Computed values

| compound | space group | system | method | remark | average volume per atom [Å3/atom] | experiment |
|---|---|---|---|---|---|---|
| As | Cmce | at 2 GPa | r²SCAN+rVV10 | doubtful: it relaxed to a cell whose proportions differ from the given one's by over 8% | 22 | As (Cmce) at ambient pressure: volume 22.43 Å³/atom (diffraction) |
| SnNiTb | Pnma | - | GGA-PBE | - | 21 | - |
| ordered Ta$_{0.25}$Nb$_{0.75}$N | Pmm2 | - | MACE-MPA-0 (machine-learned potential) | - | 11 | - |
| B8 magnesium telluride | - | (10$\bar{1}$0) biaxial strain, ε = +1% | SevenNet-l3i5+D3(BJ) (machine-learned potential) | - | 26 | unstrained MgTe (P63mc): volume 32.42 Å³/atom (diffraction) |
| LaYCuO4 | Aem2 | +1.2% biaxial strain in the (010) plane | GGA-PBE | - | 13 | - |
| Ti$_2$CaO$_4$ | Cmcm | [010] axis strained uniaxially by -0.8% | PET-OMat-S (machine-learned potential) | - | 11 | unstrained Ti2CaO4 (Cmcm): volume 10.87 Å³/atom (diffraction) |
| Mn$_3$ZnAg$_2$O$_8$ | R$\bar{3}$m | - | PBE+U | - | 12 | - |
| ordered Mg$_{0.2}$Zn$_{0.8}$S$_{0.8}$Se$_{0.2}$ | R3m | [1$\bar{1}$00] axis strained uniaxially by +1.5% | LDA | - | 20 | - |
| HfAl$_2$CdO$_6$ | P$\bar{3}$m1 | (0001) biaxial strain, ε = -1.5% | GGA-PBE | - | 11 | - |
| Al$_5$InP$_6$ | Cm | - | GFN1-xTB (tight binding) | - | 22 | - |
| ordered YIn$_{0.5}$Ga$_{0.5}$O$_3$ | P$\bar{6}$m2 | (0001) biaxial strain, ε = +2% | MACE-MPA-0 (machine-learned potential) | - | 14 | - |
| HfWMo2N4 | C2/m | +1% biaxial strain in the (001) plane | GGA-PBE | - | 11 | - |